Simulation summary

Within rev-vdW-DF2, AuCu3-type LuPd3 is found to have a cell parameter a of 4.054 angstrom. In the lab, LuPd3 (Pm-3m) shows a = 4.036 Å (diffraction).
LaNiC2 (lanthanum nickel carbide) [Amm2, #38] was studied in r2SCAN0, where its cell parameter a equals 3.973 angstrom, its lattice parameter b equals 4.512 angstrom and its lattice parameter c equals 6.156 angstrom. In the lab, it shows a = 3.96, b = 4.564, c = 6.203 Å (orthorhombic Amm2, powder XRD, on the paper's own axes).
orthorhombic Ag8SiS6 was studied in rVV10 (remark: it relaxed far from the starting structure), where its cell parameter a equals 15.301 angstrom, its lattice parameter b equals 7.529 angstrom and its lattice parameter c equals 10.683 angstrom. In the lab, it shows a = 15.058, b = 7.436, c = 10.541 Å (298 K, powder XRD, on the paper's own axes).
Pb2NbO2(SeO3)2Cl [P21, #4] was studied in GGA-PBE, where its E_f equals -1.4 eV per atom.